Computed values

With DFT-HSE06, we obtain for rhombohedral HoScS3 (space group R32) (remark: 4f levels left out) a calculated energy gap of 2.9 eV.
With DFT-HSE06, we obtain for trigonal RbLi2YSb2 (space group P-3m1) a calculated energy gap of 1.2 eV.
With DFT-PBE, we obtain for rhombohedral NaHg4Sb3 (space group R-3m) a calculated energy gap of 0.0 eV.
With DFT-HSE06, we obtain for beta-NaFeO2-type CdGeN2 a calculated energy gap of 2.3 eV.
With r²SCAN+U, we obtain for cubic Cs2Co2O5 (space group I213) a calculated energy gap of 1.7 eV.
With DFT-HSE06, we obtain for orthorhombic Si3N4 (space group Cmc21) a calculated energy gap of 2.4 eV. Experimentally, Si3N4 (amorphous) has a band gap of 5.0 eV (approximate value).
With DFT-r2SCAN, we obtain for monoclinic PaP2 (space group C2/m) a calculated energy gap of 0.0 eV.
With HSE06+D3, we obtain for KSbS2 (space group Pna21) a calculated energy gap of 2.9 eV. Experiment gives KSbS2 (C2/c) a band gap of 1.67 eV (polycrystal, 300 K, database entry flagged as not calculated).
Calculations on tetragonal Th3ON2Te3 (space group P-4m2) with DFT-HSE06 yield a calculated energy gap of 0.3 eV.
With DFT-HSE06, we obtain for cubic HgIr2S4 (space group Fd-3m) a calculated energy gap of 1.9 eV.
With DFT-HSE06, we obtain for monoclinic In2Th3I14 (space group C2) a calculated energy gap of 2.9 eV.
Calculations on trigonal NaGeReO6 (space group P312) with DFT-HSE06 yield a calculated energy gap of 2.9 eV.
With DFT-HSE06, we obtain for tetragonal AgZnAsS4 (space group I-4) a calculated energy gap of 2.7 eV.
Calculations on ThPO3F3 (space group Cc) with DFT-r2SCAN yield a calculated energy gap of 5.9 eV.
Calculations on hexagonal NaNbSe2 (space group P63/mmc) with HSE06+D3 yield a calculated energy gap of 1.1 eV.
With DFT-HSE06, we obtain for TaBrCl4 (space group Pmmn) a calculated energy gap of 4.0 eV.